alpha-TiNBr (Pmmn), -4.5% uniaxial strain along [001]
functional: HSE06
computed direct gap E_g,dir: 1.550 eV

Ge9 Sn1 (Imm2, no. 44), under 6 GPa
functional: GGA-PBEsol
remark: doubtful: the gap is so narrow that the bands may be crossed or inverted
computed direct gap E_g,dir: 0.243 eV
experiment: Ge0.9Sn0.1 (alloy, Fd-3m): smallest direct gap 0.53 eV (film, 59 nm, 82 K, photovoltage spectroscopy)

anatase TiO₂
functional: LDA
computed direct gap E_g,dir: 2.476 eV
experiment: smallest direct gap 3.98 eV (anatase, experiment quoted from earlier work)

Al1 Hf2 K1 O6 (P4/mmm, no. 123)
functional: revTPSS
computed direct gap E_g,dir: 0.633 eV

Al1 Cd1 In1 Se4, two-dimensional structure
functional: PBE+D3(BJ)
computed direct gap E_g,dir: 0.430 eV

Zr4HfO10 (R-3m)
functional: B3LYP+D3(BJ)-ATM
computed direct gap E_g,dir: 5.748 eV

fluorite-type MgF₂ (Fm-3m, no. 225)
functional: revTPSS
computed direct gap E_g,dir: 7.179 eV
experiment: MgF2 (P42/mnm): band gap 12.0 eV

Mg1 O6 Si2 Zn1 (Cm, no. 8), +1% equibiaxial strain in (100)
functional: PBE0@PBE
computed direct gap E_g,dir: 6.341 eV